First-principles data

| crystal | space group | measured | functional | result |
|---|---|---|---|---|
| W$_2$AlGeSi$_2$ | #99 | - | r²SCAN | rigidity modulus 153 GPa; elastic modulus (E) 367 GPa |
| beta-osmium tetraphosphide | #2 | density = 6.73 g/cm³ (h (triclinic), 298 K, X-ray density) | r²SCAN | crystal density 6.66 g/cm^3; energy relative to the most stable decomposition products -35 meV atom⁻¹; cohesive energy 4.80 eV/atom |
| Ta$_3$VNi$_2$ | #42 | - | r²SCAN, from the Fermi surface | ⟨ħω_p⟩ 2.90 eV |
| Nb$_3$Pb | #129 | Nb3Pb (Pm-3n): volume = 18.96 Å³/atom (diffraction) | r²SCAN | volume per atom 21 A^3/atom |
| SrCa$_3$N$_2$F$_2$ | #59 | - | HSE | calculated E$_g$ (direct) 2.73 eV; calculated E$_g$ (with SOC) 2.73 eV; crystal density 3.37 g/cm^3; energy relative to the most stable decomposition products 15 meV atom⁻¹ |
| SrLaAlTiO$_6$ | #146 | - | HSE | calculated E$_g$ (direct) 4.76 eV; calculated E$_g$ (with SOC) 4.70 eV; crystal density 5.85 g/cm^3; energy relative to the most stable decomposition products 10 meV atom⁻¹ |
| indium sesquioxide | #148 | In2O3 (Ia-3): band gap = 2.95 eV (ceramic, diffuse reflectance); In2O3 (cubic, Ia-3): band gap = 2.8 eV (direct) | HSE | calculated E$_g$ (direct) 2.58 eV; calculated E$_g$ (with SOC) 2.54 eV |
| Li$_3$Ag$_4$Cd$_6$In$_7$S$_{20}$ | #82 | - | r²SCAN+rVV10 | B$_0$ 53 GPa |